Simulation summary

Calculations on Sc2HfO5 (Cmcm, #63) (temperature: 300, grain: 20) with Boltzmann equation in PET-MAD, on a structure that the potential relaxed and DFT didn't yield a direction-averaged lattice thermal conductivity at 300 K from the phonon BTE with a machine-learning interatomic potential of 11.52 W/m-K, a MLIP-BTE lattice thermal conductivity κL in the best-conducting direction at 300 K of 14.72 W/m-K, a lattice thermal conductivity along the least conductive direction at 300 K (BTE, machine-learned potential) of 8.25 W/m-K, a ratio of largest to smallest principal lattice thermal conductivity at 300 K from the phonon Boltzmann equation with a machine-learnt potential of 1.78, a direction-averaged LTC in the isotopically pure limit at 300 K (MLP-based phonon BTE) of 11.55 W/m-K and a mean relative phonon linewidth at 300 K (BTE, machine-learning potential) of 1.61 %.
With Boltzmann equation in PET-MAD, on a structure that the potential relaxed and DFT didn't, we obtain for YSc2Ga3O9 (P63cm, #185) (temperature: 300) a direction-averaged lattice thermal conductivity at 300 K from the phonon BTE with a machine-learning interatomic potential of 9.88 W/m-K, a MLIP-BTE lattice thermal conductivity κL in the best-conducting direction at 300 K of 11.27 W/m-K, a lattice thermal conductivity along the least conductive direction at 300 K (BTE, machine-learned potential) of 9.19 W/m-K, a ratio of largest to smallest principal lattice thermal conductivity at 300 K from the phonon Boltzmann equation with a machine-learnt potential of 1.23, a direction-averaged LTC in the isotopically pure limit at 300 K (MLP-based phonon BTE) of 10.08 W/m-K and a mean relative phonon linewidth at 300 K (BTE, machine-learning potential) of 2.03 %.
With Boltzmann equation in PET-MAD, on a structure that the potential relaxed and DFT didn't, we obtain for ZnSb2O6 (P-31m, #162) (temperature: 300) a direction-averaged lattice thermal conductivity at 300 K from the phonon BTE with a machine-learning interatomic potential of 7.07 W/m-K, a MLIP-BTE lattice thermal conductivity κL in the best-conducting direction at 300 K of 8.28 W/m-K, a lattice thermal conductivity along the least conductive direction at 300 K (BTE, machine-learned potential) of 4.65 W/m-K, a ratio of largest to smallest principal lattice thermal conductivity at 300 K from the phonon Boltzmann equation with a machine-learnt potential of 1.78, a direction-averaged LTC in the isotopically pure limit at 300 K (MLP-based phonon BTE) of 7.13 W/m-K and a mean relative phonon linewidth at 300 K (BTE, machine-learning potential) of 2.07 %.
With Boltzmann equation in PET-MAD, on a structure that the potential relaxed and DFT didn't, we obtain for AuGaTe2 (Ibam, #72) (temperature: 300) a direction-averaged lattice thermal conductivity at 300 K from the phonon BTE with a machine-learning interatomic potential of 1.48 W/m-K, a MLIP-BTE lattice thermal conductivity κL in the best-conducting direction at 300 K of 2.17 W/m-K, a lattice thermal conductivity along the least conductive direction at 300 K (BTE, machine-learned potential) of 0.34 W/m-K, a ratio of largest to smallest principal lattice thermal conductivity at 300 K from the phonon Boltzmann equation with a machine-learnt potential of 6.42, a direction-averaged LTC in the isotopically pure limit at 300 K (MLP-based phonon BTE) of 1.50 W/m-K and a mean relative phonon linewidth at 300 K (BTE, machine-learning potential) of 4.78 %.
Calculations on LuBiSc2Mo2O12 (P2/c, #13) (temperature: 300) with Boltzmann equation in PET-MAD, on a structure that the potential relaxed and DFT didn't yield a direction-averaged lattice thermal conductivity at 300 K from the phonon BTE with a machine-learning interatomic potential of 1.50 W/m-K, a MLIP-BTE lattice thermal conductivity κL in the best-conducting direction at 300 K of 1.79 W/m-K, a lattice thermal conductivity along the least conductive direction at 300 K (BTE, machine-learned potential) of 1.25 W/m-K, a ratio of largest to smallest principal lattice thermal conductivity at 300 K from the phonon Boltzmann equation with a machine-learnt potential of 1.43, a direction-averaged LTC in the isotopically pure limit at 300 K (MLP-based phonon BTE) of 1.50 W/m-K and a mean relative phonon linewidth at 300 K (BTE, machine-learning potential) of 4.88 %.
With Boltzmann equation in PET-MAD, on a structure that the potential relaxed and DFT didn't, we obtain for Zn2GaTaN4 (I-42m, #121) (temperature: 300) a direction-averaged lattice thermal conductivity at 300 K from the phonon BTE with a machine-learning interatomic potential of 57.09 W/m-K, a MLIP-BTE lattice thermal conductivity κL in the best-conducting direction at 300 K of 60.22 W/m-K, a lattice thermal conductivity along the least conductive direction at 300 K (BTE, machine-learned potential) of 50.85 W/m-K, a ratio of largest to smallest principal lattice thermal conductivity at 300 K from the phonon Boltzmann equation with a machine-learnt potential of 1.18, a direction-averaged LTC in the isotopically pure limit at 300 K (MLP-based phonon BTE) of 62.09 W/m-K and a mean relative phonon linewidth at 300 K (BTE, machine-learning potential) of 0.42 %.
Calculations on Co2Sn3Te2S (P-1, #2) (temperature: 300) with Boltzmann equation in PET-MAD, on a structure that the potential relaxed and DFT didn't yield a direction-averaged lattice thermal conductivity at 300 K from the phonon BTE with a machine-learning interatomic potential of 4.20 W/m-K, a MLIP-BTE lattice thermal conductivity κL in the best-conducting direction at 300 K of 5.10 W/m-K, a lattice thermal conductivity along the least conductive direction at 300 K (BTE, machine-learned potential) of 3.38 W/m-K, a ratio of largest to smallest principal lattice thermal conductivity at 300 K from the phonon Boltzmann equation with a machine-learnt potential of 1.51, a direction-averaged LTC in the isotopically pure limit at 300 K (MLP-based phonon BTE) of 4.28 W/m-K and a mean relative phonon linewidth at 300 K (BTE, machine-learning potential) of 0.87 %.
With Boltzmann equation in PET-MAD, on a structure that the potential relaxed and DFT didn't, we obtain for LiAl2TaO6 (R3, #146) (temperature: 300, grain: 20) a direction-averaged lattice thermal conductivity at 300 K from the phonon BTE with a machine-learning interatomic potential of 6.77 W/m-K, a MLIP-BTE lattice thermal conductivity κL in the best-conducting direction at 300 K of 6.95 W/m-K, a lattice thermal conductivity along the least conductive direction at 300 K (BTE, machine-learned potential) of 6.40 W/m-K, a ratio of largest to smallest principal lattice thermal conductivity at 300 K from the phonon Boltzmann equation with a machine-learnt potential of 1.09, a direction-averaged LTC in the isotopically pure limit at 300 K (MLP-based phonon BTE) of 6.80 W/m-K and a mean relative phonon linewidth at 300 K (BTE, machine-learning potential) of 1.78 %.
Calculations on CsKMgBr2Cl2 (Pmc21, #26) (temperature: 300) with Boltzmann equation in PET-MAD, on a structure that the potential relaxed and DFT didn't yield a direction-averaged lattice thermal conductivity at 300 K from the phonon BTE with a machine-learning interatomic potential of 0.49 W/m-K, a MLIP-BTE lattice thermal conductivity κL in the best-conducting direction at 300 K of 0.77 W/m-K, a lattice thermal conductivity along the least conductive direction at 300 K (BTE, machine-learned potential) of 0.34 W/m-K, a ratio of largest to smallest principal lattice thermal conductivity at 300 K from the phonon Boltzmann equation with a machine-learnt potential of 2.26, a direction-averaged LTC in the isotopically pure limit at 300 K (MLP-based phonon BTE) of 0.49 W/m-K and a mean relative phonon linewidth at 300 K (BTE, machine-learning potential) of 7.64 %.
Calculations on GeO2 (Pmn21, #31) (temperature: 300) with Boltzmann equation in PET-MAD, on a structure that the potential relaxed and DFT didn't yield a direction-averaged lattice thermal conductivity at 300 K from the phonon BTE with a machine-learning interatomic potential of 23.15 W/m-K, a MLIP-BTE lattice thermal conductivity κL in the best-conducting direction at 300 K of 35.15 W/m-K, a lattice thermal conductivity along the least conductive direction at 300 K (BTE, machine-learned potential) of 13.55 W/m-K, a ratio of largest to smallest principal lattice thermal conductivity at 300 K from the phonon Boltzmann equation with a machine-learnt potential of 2.59, a direction-averaged LTC in the isotopically pure limit at 300 K (MLP-based phonon BTE) of 24.25 W/m-K and a mean relative phonon linewidth at 300 K (BTE, machine-learning potential) of 0.90 %. Measurements on GeO2 (P42/mnm) find a thermal conductivity of 52.9 W/(m K) (film, 1100 nm, along c, 300 K, time-domain thermoreflectance).
Calculations on NaLi2BaYCd2Sb4 (P21/m, #11) (temperature: 300) with Boltzmann equation in PET-MAD, on a structure that the potential relaxed and DFT didn't yield a direction-averaged lattice thermal conductivity at 300 K from the phonon BTE with a machine-learning interatomic potential of 1.56 W/m-K, a MLIP-BTE lattice thermal conductivity κL in the best-conducting direction at 300 K of 1.84 W/m-K, a lattice thermal conductivity along the least conductive direction at 300 K (BTE, machine-learned potential) of 1.37 W/m-K, a ratio of largest to smallest principal lattice thermal conductivity at 300 K from the phonon Boltzmann equation with a machine-learnt potential of 1.34, a direction-averaged LTC in the isotopically pure limit at 300 K (MLP-based phonon BTE) of 1.57 W/m-K and a mean relative phonon linewidth at 300 K (BTE, machine-learning potential) of 2.68 %.
With Boltzmann equation in PET-MAD, on a structure that the potential relaxed and DFT didn't, we obtain for TaV2PO10 (P4/n, #85) (temperature: 300) a direction-averaged lattice thermal conductivity at 300 K from the phonon BTE with a machine-learning interatomic potential of 4.86 W/m-K, a MLIP-BTE lattice thermal conductivity κL in the best-conducting direction at 300 K of 6.29 W/m-K, a lattice thermal conductivity along the least conductive direction at 300 K (BTE, machine-learned potential) of 1.99 W/m-K, a ratio of largest to smallest principal lattice thermal conductivity at 300 K from the phonon Boltzmann equation with a machine-learnt potential of 3.16, a direction-averaged LTC in the isotopically pure limit at 300 K (MLP-based phonon BTE) of 4.86 W/m-K and a mean relative phonon linewidth at 300 K (BTE, machine-learning potential) of 2.63 %.